Simulation summary

formula & space group & system & theory & remark & result & observed \\
\hline
hcp Co & P6₃/mmc & - & r²SCAN & - & density of states within about 0.2 eV of the Fermi level 0.759 states/eV per atom; mean Fermi velocity 3.728 10⁵ m/s; spin polarisation near the Fermi level -68.19 %; largest spin moment on one atom 1.788 μB & ordered moment 1.71 μB (powder, for Co) \\
rhombohedral AuCl₆LiTa & R3 & - & LDA & - & density of states within about 0.2 eV of the Fermi level 0.613 states/eV per atom & - \\
trigonal NbS₆SnZr & P3m1 & - & SCAN & - & density of states within about 0.2 eV of the Fermi level 0.244 states/eV per atom & - \\
rhombohedral PbS₄TiZn & R3m & - & LDA & - & density of states within about 0.2 eV of the Fermi level 0.430 states/eV per atom; largest spin moment on one atom 0.000 μB & - \\
tetragonal AlCoRuTa & P4mm & - & r²SCAN & - & density of states within about 0.2 eV of the Fermi level 0.498 states/eV per atom; mean Fermi velocity 3.113 10⁵ m/s & - \\
monoclinic Ag₂BiIn₂ & Cm & in the Ag₂In₂Sn lattice & LDA & doubtful: the k-mesh, or the interpolation on it, may be too coarse & density of states within about 0.2 eV of the Fermi level 0.345 states/eV per atom & - \\
MoVS3Se & P3m1 & -3.6% biaxial strain in the (0001) plane & r²SCAN & - & density of states within about 0.2 eV of the Fermi level 0.166 states/eV per atom; spin polarisation near the Fermi level -40.49 %; largest spin moment on one atom 0.870 μB & - \\
hexagonal B₂Fe & P6/mmm & - & PBE & - & density of states within about 0.2 eV of the Fermi level 0.654 states/eV per atom; mean Fermi velocity 3.348 10⁵ m/s; spin polarisation near the Fermi level -47.97 %; largest spin moment on one atom 0.625 μB & - \\
CoNiGeSi & Pmn21 & - & LDA & - & density of states within about 0.2 eV of the Fermi level 0.352 states/eV per atom & - \\
orthorhombic HfMo₂TaZr₂ & Imm2 & ε_biax = +3% in the (001) plane & LDA (VWN) & - & density of states within about 0.2 eV of the Fermi level 1.090 states/eV per atom & - \\
monoclinic PtSe₄Ta & P2/m & - & PBE & - & density of states within about 0.2 eV of the Fermi level 0.549 states/eV per atom & - \\
CrTiNbN3 & P3m1 & -3% biaxial strain in the (0001) plane & PBEsol & - & density of states within about 0.2 eV of the Fermi level 0.464 states/eV per atom; spin polarisation near the Fermi level 9.00 %; largest spin moment on one atom 2.194 μB; energy relative to the unstrained cell 28.38 meV/atom; mean in-plane stress, positive in tension -15.88 GPa & - \\